Computed values

Calculations on Al2PAs (#115) with LAK yield a computed bandgap energy of 2.0 eV.
With LAK, we obtain for Ge5Si3 (#156) a computed bandgap energy of 0.9 eV.
With GGA-PBE, we obtain for Ge2N2O (#44) a computed bandgap energy of 2.8 eV.
Calculations on an isolated sheet of WSSe (-2% biaxial strain in its plane) with GFN1-xTB (tight binding) yield a computed bandgap energy of 2.2 eV.
Calculations on magnesium zinc oxide (MgZnO2) (#156) with GW (G0W0 from PBE) yield a computed bandgap energy of 3.6 eV. Experimentally, MgZnO2 (alloy, P63mc) has a band gap of 4.5 eV (film).
Calculations on magnesium sulfide (MgS) (#216) (+0.75% uniaxial strain along [111]) with GW (G0W0 from LDA) yield a computed bandgap energy of 5.0 eV.
Calculations on hcp Au with LDA+SOC yield a computed bandgap energy of 0.0 eV. Experiment gives Au (Fm-3m) a band gap of 0 eV (a metal, no gap).
Calculations on rubidium indium selenide (RbIn3Se2) (#164) (on the lattice of RbAu3Se2) with GGA-PBEsol yield a computed bandgap energy of 0.0 eV.
Calculations on tungsten molybdenum chromium nitride (WMo2CrN4) (#164) with revPBE yield a computed bandgap energy of 0.0 eV.
Calculations on hafnium chromium nitride (HfCrN2) (#123) with LAK yield a computed bandgap energy of 0.0 eV.
Calculations on sodium indium oxide (NaInO2) (#166) with GGA-PBEsol yield a computed bandgap energy of 2.0 eV. Experiment gives NaInO2 (R-3m) a band gap of 3.9 eV (powder).
Calculations on SrC2N2Te2 (#15) with HSE06@PBE yield a computed bandgap energy of 3.1 eV.
Calculations on lead bromide (PbBr2) (#64) (+0.5% biaxial strain in the (001) plane) with DFT-LDA yield a computed bandgap energy of 2.2 eV. Experimentally, unstrained PbBr2 (Pnma) has a band gap of 4.1 eV (8 K, two-photon excitation spectroscopy).
With HSE06@PBE, we obtain for PbZn3Se2Te2 (#6) a computed bandgap energy of 1.4 eV.
With HSE06@PBE, we obtain for GaAlB2N4 (Cm) (Cm order with 54% unlike pairs) a computed bandgap energy of 5.4 eV.
Calculations on Li2PBiO6 (#146) with AM05 yield a computed bandgap energy of 1.1 eV.
With GGA-PBEsol, we obtain for Al5BN6 (#156) a computed bandgap energy of 4.1 eV.
With PBE+D3(BJ), we obtain for W2S3Se (P3m1) (-1% biaxial strain in the (0001) plane) a computed bandgap energy of 0.8 eV.
Calculations on W2SeTe3 (P3m1) (at 6 GPa) with PBE0 yield a computed bandgap energy of 1.3 eV.
With GW (G0W0 from PBE), we obtain for ferroelectric orthorhombic HfO2 a computed bandgap energy of 6.0 eV. When HfO2 (phase not stated) is measured, the band gap is 5.8 eV (approximate value).
With GW (G0W0 from PBE), we obtain for SnSiC2 (#160) a computed bandgap energy of 1.6 eV.
Calculations on stishovite (SiO2) (P42/mnm) (at 2.5 GPa) with GW (G0W0 from PBEsol) yield a computed bandgap energy of 8.3 eV. In the lab, SiO2 (P42/mnm) at ambient pressure shows an optical gap of 8.75 eV (single crystal, 290 K, optical absorption threshold).
Calculations on fluoroperovskite CsCaF3 (-1% biaxial strain in the (001) plane) with DFT-LDA yield a computed bandgap energy of 7.1 eV.
Calculations on ZnAl2O4 spinel (#227) with HSE06@PBE yield a computed bandgap energy of 6.0 eV.